First-principles data

Q: What does r²SCAN give for Ta3Te4 (space group P63/m)?
A: The average volume per atom is 26.1 Å³ per atom.

Task: estimate the r2SCAN+rVV10 result for full-Heusler MnCo2Al ((111) in-plane biaxial strain of +2.4%).
Answer: average volume per atom 11.7 Å³ per atom

Task: estimate the HSE06 result for In2AlN3 (space group Pm).
Answer: average volume per atom 13.6 Å³ per atom

Task: estimate the HSE06 result for SrYAu2Zn2 (space group C2/m).
Answer: average volume per atom 23.4 Å³ per atom

Q: What does HSE06 give for Mg2Rh3In (space group Cmmm)?
A: The average volume per atom is 15.3 Å³ per atom.

Task: estimate the PET-OMat-S+D3(BJ) (machine-learned potential) result for Cd4Zn3S5Te2 (space group R3m) (+0.5% biaxial strain in the (0001) plane).
Answer: average volume per atom 25.1 Å³ per atom

Task: estimate the LDA result for ordered Hf0.5Ti0.5NiGe (space group R3m).
Answer: average volume per atom 15.0 Å³ per atom

Task: estimate the BEEF-vdW result for SrPt2Cd3 (space group P6/mmm).
Answer: average volume per atom 23.4 Å³ per atom

Q: What does MACE-MPA-0 (machine-learned potential) give for Sc3SiO (space group P4/mbm)?
A: The average volume per atom is 16.3 Å³ per atom.

Q: What does PET-OMAD-S (machine-learned potential) give for Zn3AsBr2Cl (space group Pm)?
A: The average volume per atom is 26.8 Å³ per atom.

Task: estimate the r2SCAN-L result for IrAsTe (space group Pmn21).
Answer: average volume per atom 21.0 Å³ per atom

Task: estimate the PET-OMat-S (machine-learned potential) result for LiTiIrSi (space group F-43m).
Answer: average volume per atom 13.4 Å³ per atom

Q: What does PBEsol give for Ba2MnZn2P2O2 (space group I4/mmm)?
A: The average volume per atom is 17.6 Å³ per atom.

Task: estimate the PET-MAD-S 1.6 (machine-learned potential) result for Y2PbSnO6 (space group R-3).
Answer: average volume per atom 15.4 Å³ per atom

Q: What does PBEsol+D3(BJ) give for PNO (space group I212121) (+0.8% uniaxial strain along [100])?
A: The average volume per atom is 12.2 Å³ per atom.

Q: What does PBEsol give for wurtzite cadmium selenide ((11-20) in-plane biaxial strain of -0.5%)?
A: The average volume per atom is 28.0 Å³ per atom.
Measurements on unstrained CdSe (P63mc) find a volume of 28.05 Å³/atom (diffraction).

Task: estimate the r²SCAN result for CrB-type ScSi (space group Cmcm).
Answer: average volume per atom 18.1 Å³ per atom

Q: What does r²SCAN give for ordered Hf0.5Zr0.5O2 (space group Cmmm) ((100) in-plane biaxial strain of +1.5%)?
A: The average volume per atom is 12.9 Å³ per atom.

Q: What does r2SCAN+rVV10 give for Ag3TiF7 (space group Cm)?
A: The average volume per atom is 13.1 Å³ per atom.

Task: estimate the vdW-DF-cx result for Hf2MoRu (space group P4/mmm).
Answer: average volume per atom 17.2 Å³ per atom

Task: estimate the r2SCAN+D3(BJ)+SOC result for SrZnGa (space group Imm2).
Answer: average volume per atom 22.9 Å³ per atom

Q: What does SevenNet-l3i5 (machine-learned potential) give for MnPtO4 (space group I4_1md) (remark: not the ground state)?
A: The average volume per atom is 10.7 Å³ per atom.

Task: estimate the PET-OMAD-S (machine-learned potential) result for CsI2 (space group C2/m) ((100) in-plane biaxial strain of -1%).
Answer: average volume per atom 50.6 Å³ per atom

Q: What does PET-MAD-S 1.6 (machine-learned potential) give for Ba2MgSe3 (space group Immm)?
A: The average volume per atom is 30.9 Å³ per atom.

Task: estimate the r²SCAN result for ordered Sn0.5Ge0.5S2 (space group I-4).
Answer: average volume per atom 26.5 Å³ per atom

Q: What does r2SCAN+rVV10 give for ordered CdS0.5Te0.5 (space group Pmn2_1)?
A: The average volume per atom is 29.4 Å³ per atom.

Q: What does LDA give for YAgSi (space group P-62m)?
A: The average volume per atom is 18.8 Å³ per atom.

Q: What does r²SCAN give for Ga4PN3 (space group R3m)?
A: The average volume per atom is 13.3 Å³ per atom.

Q: What does PBEsol+D3(BJ) give for carbon diselenide (CSe2) (space group Cmce) (pressurized to 3 GPa)?
A: The average volume per atom is 21.1 Å³ per atom.

Task: estimate the HSE06+D3(BJ) result for ordered GaSe0.5S0.5 (space group R3m) (+0.5% [1-100] uniaxial strain).
Answer: average volume per atom 22.2 Å³ per atom

Task: estimate the PBEsol result for rock-salt HfN (space group Fm-3m).
Answer: average volume per atom 11.4 Å³ per atom
In the lab, it shows a volume of 11.53 Å³/atom (diffraction).

Q: What does rev-vdW-DF2 give for CaRh3GaGe (space group P-6m2)?
A: The average volume per atom is 17.2 Å³ per atom.